Computed values

Crystal, Space group, Functional, Remark, Result, experiment
CaRuO₄, Cmcm, r²SCAN, -, largest local moment 0.58 μB; net magnetization 0.00 T; abs(P(E_F)) 0.00 %; ferromagnetic stabilization energy relative to the lowest competing magnetic order -25 meV per magnetic atom, -
Fe31P, Fm-3m, r²SCAN, -, largest local moment 2.81 μB; net magnetization 2.51 T; abs(P(E_F)) 52 %; ferromagnetic stabilization energy relative to the lowest competing magnetic order 78 meV per magnetic atom, -
Ag8CuHg4Ge3O16, P1, r²SCAN, the magnetic order is undecided, largest local moment 0.10 μB; net magnetization 0.03 T; abs(P(E_F)) 80 %, -
MnIn₁₅Te₈S₁₆, Cm, GGA-PBEsol, the magnetic order is undecided, largest local moment 3.34 μB; net magnetization 0.04 T; ferromagnetic stabilization energy relative to the lowest competing magnetic order 0.0 meV per magnetic atom, -
Mg₈CrIr₇F₄₈, R3̄, HSE06, the magnetic order is undecided, largest local moment 1.63 μB; net magnetization 0.07 T; ferromagnetic stabilization energy relative to the lowest competing magnetic order 0.0 meV per magnetic atom, -
Fe₁₇O₁₈, P1̄, r²SCAN+U, -, largest local moment 3.91 μB; net magnetization 0.00 T; ferromagnetic stabilization energy relative to the lowest competing magnetic order -46 meV per magnetic atom, -
CaWF6, R-3m, HSE06, the magnetic order is undecided, largest local moment 0.94 μB; net magnetization 0.15 T; ferromagnetic stabilization energy relative to the lowest competing magnetic order 0.0 meV per magnetic atom, -
BaVWO6, C2/c, r²SCAN+U, the magnetic order is undecided, largest local moment 0.80 μB; net magnetization 0.09 T; ferromagnetic stabilization energy relative to the lowest competing magnetic order 0.0 meV per magnetic atom, -
Ni₆CuZn₃, P2₁/m, r²SCAN, the magnetic order is undecided, largest local moment 0.60 μB; net magnetization 0.00 T; abs(P(E_F)) 0.00 %; ferromagnetic stabilization energy relative to the lowest competing magnetic order -1 meV per magnetic atom, -
ThUCu4Si4, P4/mmm, r²SCAN, the magnetic order is undecided, largest local moment 2.43 μB; net magnetization 0.00 T; abs(P(E_F)) 0.00 %; ferromagnetic stabilization energy relative to the lowest competing magnetic order 0.0 meV per magnetic atom, -
GdPdCd, P-62m, r²SCAN, the magnetic order is undecided, largest local moment 7.16 μB; net magnetization 1.33 T; abs(P(E_F)) 18 %; ferromagnetic stabilization energy relative to the lowest competing magnetic order 2 meV per magnetic atom, "saturation moment per atom = 2.433 μB (4.2 K, magnetization at 5 T)"
Mn₃As, Cmcm, r²SCAN, -, largest local moment 3.60 μB; net magnetization 0.00 T; abs(P(E_F)) 0.00 %; ferromagnetic stabilization energy relative to the lowest competing magnetic order -93 meV per magnetic atom, -